Simulation summary

| Formula | Space group | Case | Method | Remark | Result | observed |
|---|---|---|---|---|---|---|
| defect chalcopyrite HgGa2S4 | I-4 | - | DFT-PBEsol | - | formation energy from the elements -0.59 eV/atom | - |
| K2SeCl3I3 | R3m | at 2 GPa | rSCAN | - | calculated Eg^dir 1.356 eV | - |
| MoP | P-6m2 | -1.2% biaxial strain in the (0001) plane | PET-OMat-S (machine-learned potential) | without LO-TO splitting | top zone-centre optical mode 405 cm^-1 | unstrained MoP (P-6m2): highest zone-centre phonon = 409 cm⁻¹ (single crystal, Raman at room temperature) |
| Y4Sc3InN8 | P2/m | +1% uniaxial strain along [001] | DFT-PBEsol | - | cell length a 5.718 Å; length of lattice vector b 3.319 Å; c lattice constant 11.10 Å; ρ 5.732 g/cc; average nearest-neighbor distance ⟨dNN⟩ 2.314 Å; min. N–1NN distance 2.268 Å | - |
| bcc Fe | Im-3m | +3% biaxial strain in the (001) plane, other dimensions held | DFT-PBEsol | - | net magnetization 2.26 Bohr magnetons per atom | unstrained Fe (Im-3m): saturation moment per atom = 2.221 μB (0 K) |
| Mn6Pt5Cu | Pmmm | -1.6% biaxial strain in the (010) plane | MACE-MPA-0 (machine-learned potential) | - | V/N 14.6 Å³ per atom | - |
| TiCo | Pm-3m | -1.5% biaxial strain in the (001) plane | DFT-PBEsol | - | V/N 12.6 Å³ per atom | - |
| HfGeO4 | P2/c | - | MACE-MPA-0 (machine-learned potential) | without LO-TO splitting | top zone-centre optical mode 741 cm^-1 | - |
| gamma-Si3N4 | Fd-3m | at 15 GPa | GFN1-xTB (tight binding) | - | V/N 8.5 Å³ per atom | Si3N4 (P63/m) at ambient pressure: volume = 10.39 Å³/atom (150 K, diffraction) |
| Ga3YN4 | P-43m | - | HSE06@PBE | - | calculated band gap Eg 2.55 eV | - |
| Mn6Cu2CO | P4/mmm | - | DFT (LDA) | - | calculated band gap Eg 0.00 eV | - |
| SnSTe | P21/m | +3% biaxial strain in the (010) plane | DFT (LDA) | - | density of states N(E) averaged over approximately EF ± 0.2 eV 0.272 states/eV per atom | - |
| IrRhAl2 | P4/mmm | -1% biaxial strain in the (001) plane | PET-OMat-S (machine-learned potential) | - | lowest q = 0 optical phonon frequency ν_opt (minus sign if imaginary) 118.8 cm^-1 | - |
| Al2Cu | Fm-3m | at 20 GPa | PW91 | - | V/N 13.9 Å³ per atom | Al2Cu (I4/mcm) at ambient pressure: volume = 14.96 Å³/atom (diffraction) |
| Lu6AuIn | Pm-3 | - | PET-MAD-S 1.6 (machine-learned potential) | without LO-TO splitting | top zone-centre optical mode 170 cm^-1 | - |
| Ga2GeSiO7 | Cm | - | DFT (LDA) | - | calculated Eg^dir 2.413 eV | - |